monoclinic K2Li3GaO4 (#14) by HSE06@PBE -> calculated band gap 5.1 eV
monoclinic In2GeSiO7 (#8) by WC -> electron effective mass 0.27 electron masses
monoclinic YNbO4 (#4), (100)-plane biaxial strain: -2.4% by GLLB-SC -> calculated smallest direct gap 4.838 eV; vs experiment: YNbO4 (C2/c): optical gap 4.4 eV (at an unstated temperature, from Tauc plots of transmittance, on a single crystal)
low cristobalite (SiO2), (100)-plane biaxial strain: -1% by non-SCC DFTB (tight binding) -> energy relative to the unstrained cell 0.397 meV/atom, mean in-plane stress, positive in tension -0.451 GPa
hexagonal LaH2F (#191) by DFT-PBEsol -> calculated band gap 2.3 eV
Hf7ZrN8 (P-6m2) by DFT-PBEsol -> volume 11 Å³ per atom
RbAu (Pm-3m), +0.75% biaxial strain in the (001) plane by revPBE+D3(BJ) -> calculated band gap 0.5 eV
LiF, at a pressure of 6 GPa by DFT-PBEsol -> volume 7 Å³ per atom; vs experiment: LiF (Fm-3m) at ambient pressure: volume 8.17 Å³/atom (diffraction)
In2GaAlAs4 (P-4m2) by SCAN -> volume 25 Å³ per atom
KCl by DFT-PBEsol -> static dielectric constant 5; vs experiment: static permittivity 4.68 (NaCl structure)
trigonal YLuAl2O6 (#164) by DFT-PBEsol -> volume 11 Å³ per atom
trigonal TiPtS2Se2 (#156) by rev-vdW-DF2 -> density 6.373 g/cm³, mean distance to the nearest neighbour 2.464 Å, lattice constant a 3.571 Å, lattice constant c 10.97 Å, mean distance from the Ti site to its 6 nearest neighbours 2.516 Å
orthorhombic SnSi11 (#21), (001)-plane biaxial strain: -1.5% by DFT-r2SCAN -> density of states within about 0.4 eV of the Fermi level 0.338 states/eV per atom, mean in-plane stress, positive in tension -3.610 GPa
tetragonal Pb2ZrSnO6 (#99) by DFT-PBE -> volume 14 Å³ per atom
TaWMo2P4 (Pmm2) by DFT-PBEsol (remark: doubtful: it includes the strain energy of another functional's geometry) -> formation energy -0.7 eV per atom
trigonal Mo2SSe3 (#156) by GFN1-xTB (tight binding) (remark: doubtful: it relaxed to a cell whose proportions differ from the given one's by over 8%) -> volume 20 Å³ per atom
hcp Mg (#194), +3% biaxial (10-10) strain at constant perpendicular cell length by PBE+D3(BJ) (remark: without LO-TO splitting) -> highest zone-center phonon 248 cm⁻¹; vs experiment: unstrained Mg (hcp, P63/mmc): highest zone-centre phonon 7.23 THz (290 K, Γ3+ mode, from force-constant fit to measured phonon data)
orthorhombic WVO4 (#65), AFM, alternating (110) planes by DFT-PBE -> density of states within about 0.4 eV of the Fermi level 0.460 states/eV per atom, largest spin moment on one atom 1.309 μB, energy relative to the ferromagnetic start -32.14 meV per V atom
orthorhombic PbMg2SeTe2 (#44), uniaxial strain ε = +2% along [010] by SCAN -> electron effective mass 0.56 electron masses
Hf3ZrO8 (P-4m2) by DFT-r2SCAN (remark: doubtful) -> hole mass (harmonic mean over directions) 1.252 m_e
orthorhombic TaNbO4 (#65), at a pressure of 12 GPa by DFT (LDA) -> density of states within about 0.2 eV of the Fermi level 0.450 states/eV per atom
tetragonal HgInGaTe4 (#82) by DFT-PBE (remark: without LO-TO splitting) -> highest zone-center phonon 192 cm⁻¹
orthorhombic WMo3S8 (#44), (010)-plane biaxial strain: -0.75% by PBE+D3(BJ) -> energy relative to the unstrained cell 1.955 meV/atom, mean in-plane stress, positive in tension -2.220 GPa
trigonal CdHgZn2S4 (#156), -3% biaxial (0001) strain at constant perpendicular cell length by DFT-PBE -> lowest optical phonon at the zone centre (negative if imaginary) 21.30 cm⁻¹